DFT results

AgLuF₄ in R3̄m was studied in SevenNet-0 (machine-learned potential), where its volume equals 14.7 Å³ per atom.
Hg3ZnSe2TeS in Pm (+2% biaxial strain in the (001) plane) was studied in AM05, where its volume equals 29.0 Å³ per atom.
Within PBE, Al₃Ba₃SiGe₂ in R32 ((0001) biaxial strain, ε = +1.5%) is found to have a strain normal to the (0001) plane of -0.911 %.
Within PBE, Ti₂ScKO₆ in P4/mmm is found to have a lowest optical phonon at the zone centre (negative if imaginary) of -263.3 cm⁻¹ and a mean electronic relative permittivity of 7.027.
Within revTPSS, Mo₃O in P3̄1c (remark: doubtful: it includes the strain energy of another functional's geometry) is found to have a formation energy of -0.25 eV per atom.
Fe3Co5 in Pmm2 was studied in MACE-MPA-0 (machine-learned potential), where its volume equals 11.5 Å³ per atom.
Within PBEsol, a sheet of HfSnSe4 (on the lattice of HfSnS4) is found to have a work function of 5.47 eV.
MoZrNb₂Ta₂N₆ in P6̄ was studied in LDA, where its formation energy equals -1.71 eV per atom.
rock salt lead telluride was studied in PBE+SOC, where its volume equals 35.4 Å³ per atom. When it is measured, the volume is 29.18 Å³/atom (diffraction).
Within mBJ, InNaS₂ in R3̄m ((0001) biaxial strain, ε = +3%) is found to have a theoretical band gap of 3.20 eV. Measurements on unstrained InNaS2 (R-3m) find a band gap of 2.3 eV.
ZrVSiGe in Pmm2 (-1.2% biaxial strain in the (001) plane) was studied in PBE, where its density of states within about 0.2 eV of the Fermi level equals 0.907 states/eV per atom, its energy relative to the unstrained cell equals 3.558 meV/atom and its mean in-plane stress, positive in tension equals -2.902 GPa.
Within PET-MAD-S 1.6 (machine-learned potential), Li₄AsH in I4₁/a is found to have a shear modulus (Hill average) of 15.00 GPa, a Young's modulus (Hill average) of 38.06 GPa, an elastic constant C11 of 37.67 GPa, an elastic constant C12 of 21.00 GPa, an elastic constant C13 of 15.84 GPa and an elastic constant C33 of 72.32 GPa.
Within PW91, Sc2TaAsN4 in P-6m2 is found to have a density of states within about 0.2 eV of the Fermi level of 0.076 states/eV per atom.
WMn in Cmmm was studied in PBE, where its magnetic moment equals 0.68 μB per atom.
Within LDA, AlMnLu₂O₆ in P4/mmm (remark: doubtful) is found to have a density of states at the Fermi level of 0.208 states/eV per atom and a largest spin moment on one atom of 1.867 μB.
Within r2SCAN, Al4PAs3 in Cm is found to have a hole mass (harmonic mean over directions) of 0.290 m_e.
Within Stillinger-Weber (force field), HgZn3S4 in Pm (at 3 GPa) is found to have a volume of 20.4 Å³ per atom.
Within RPBE, Rh₆GeSi in P4/mmm is found to have a theoretical band gap of 0.00 eV.
zinc metasilicate in Imm2 (ε_[100] = +2.4%, uniaxial) was studied in SevenNet-l3i5+D3(BJ) (machine-learned potential), where its energy relative to the unstrained cell equals 5.562 meV/atom and its uniaxial stress, positive in tension equals 8.254 GPa.
Within PET-OMat-S (machine-learned potential), InLa₃B in Pm3̄m is found to have a volume of 30.3 Å³ per atom.
Within PBEsol, Ti3Hf2C2N3 in Cm (-1.5% biaxial strain in the (010) plane) is found to have a lattice constant a of 10.07 Å, a lattice constant b of 3.116 Å, a lattice constant c of 7.470 Å, a density of 9.178 g/cm³, a mean distance to the nearest neighbour of 2.141 Å and a shortest distance from N to its first shell of neighbours of 2.137 Å.
Cr₂TiNa₂O₇ in Fmmm was studied in r2SCAN, where its magnetic moment equals 0.33 μB per atom.
Within PBE, barium titanate in I4/m ((001) biaxial strain, ε = +1%) (remark: doubtful) is found to have a hole mass (harmonic mean over directions) of 2.754 m_e.
Ti₂ZrHfN₄ in Pmmm ((010)-plane biaxial strain: +1.6%, cell clamped out of plane) was studied in r2SCAN (remark: without LO-TO splitting), where its highest zone-center phonon equals 573 cm⁻¹.